DFT-PBEsol run on GaAl2BP4 [P3m1, no. 156], under biaxial strain of +1.5% in the (0001) plane, other dimensions fixed finished: mean NN distance = 2.231 Å, shortest P nearest-neighbour distance = 1.987 Å, longest P–neighbour distance in the first coordination sphere = 2.393 Å
DFT-PBEsol run on InGa2PBi2 [P3m1, no. 156] finished: formation energy from the elements = 0.05 eV atom⁻¹
DFT-PBEsol run on ordered Sn0.2Ge0.8 [R3m, no. 160], at a pressure of 6 GPa (remark: without LO-TO splitting) finished: highest Γ-point phonon frequency = 298 1/cm
r2SCANh run on Li2MgCdBiSb [Pmm2, no. 25] finished: calculated E_gap = 1.23 eV
SG4 run on ordered In0.5Al0.5S [C2/c, no. 15], fixed InAlSe2 cell finished: lowest ω_opt(Γ) (< 0 if imaginary) = 21.41 1/cm
DFT-r2SCAN run on PbTi2SnO6 [Amm2, no. 38], +1.2% isotropic strain within the (001) plane finished: lowest ω_opt(Γ) (< 0 if imaginary) = 59.64 1/cm, mean electronic dielectric constant ε∞ = 5.958, n∞ (orientational average) = 2.441
DFT-HSE06 run on In3Al2GaN6 [C2/m, no. 12] finished: formation energy from the elements = -0.20 eV atom⁻¹
MS2 run on Y2CoRh2Ge [C2/m, no. 12] (remark: doubtful: it includes the strain energy of another functional's geometry) finished: formation energy from the elements = -0.71 eV atom⁻¹
BEEF-vdW run on ZrSn [P4/mmm, no. 123] finished: product of resistivity and electron mean free path along the c direction = 18.06 10⁻¹⁶ Ω m²
DFT-HSE06 run on KAu [Fm-3m] finished: calculated direct gap Eg,dir = 2.821 eV
WC run on Ag3TaSe2Te2 [Cmm2] (remark: doubtful: it includes the strain energy of another functional's geometry) finished: formation energy from the elements = -0.27 eV atom⁻¹
DFT-HSE06 run on Mn3ZnS2Te2 [Pm, no. 6], [001], [010] shear strain component = +3.6% finished: net magnetization = 0.00 μB/atom
LDA+U run on La2Mn2O3Te2 [I4/mmm, no. 139], -1.6% isotropic strain within the (100) plane finished: net magnetization = 0.00 μB/atom
optB88-vdW run on MgSn5 [P-62m, no. 189], +1.5% strain applied along the [0001] axis finished: cell volume per atom = 29.0 Å3/atom
MS-PBEl run on VTa4TiC6 [P-3m1] finished: DOS near EF (about ±0.4 eV) = 0.344 states/eV per atom
r2SCAN+SOC run on ZnYSn2 [P4/mmm, no. 123], fixed MgYSn2 cell finished: DOS near EF (about ±0.2 eV) = 0.418 states/eV per atom, ⟨vF⟩ = 7.673 10⁵ m/s
DFT (LDA) run on barium monosilicide [Cmcm, no. 63] finished: calculated E_gap = 0.00 eV
DFT-r2SCAN run on Cd2Mg2SeTe3 [R3m, no. 160] (remark: without LO-TO splitting) finished: highest Γ-point phonon frequency = 276 1/cm
r2SCAN+D3(BJ) run on Sc5Nb2O12 [C2/m, no. 12], -1% isotropic strain within the (100) plane finished: calculated E_gap = 0.00 eV
HSE03 run on Mg4CuGa [I422], -1.5% biaxial strain in the (100) plane finished: calculated E_gap = 0.00 eV
PBEsol+D3 run on calcium difluoride [Pnnm, no. 58] finished: calculated direct gap Eg,dir = 6.836 eV; vs experimental value: CaF2 (Fm-3m): smallest direct gap 12.1 eV (far-UV reflectance)
PET-OMat-S (machine-learned potential) run on ordered TiP0.25Sb0.75 [Cmmm, no. 65] finished: cell volume per atom = 20.3 Å3/atom
DFT-HSE06 run on PdPtSi2 [Pmc21], on the lattice of CoPtSi2 finished: calculated E_gap = 0.00 eV
DFT-r2SCAN run on Ag2CdGeS4 [I-4, no. 82], fixed Ag2ZnGeS4 cell finished: calculated direct gap Eg,dir = 1.436 eV; vs experimental value: unstrained Ag2CdGeS4 (orthorhombic, Pna2_1, Pna21): band gap 2.32 eV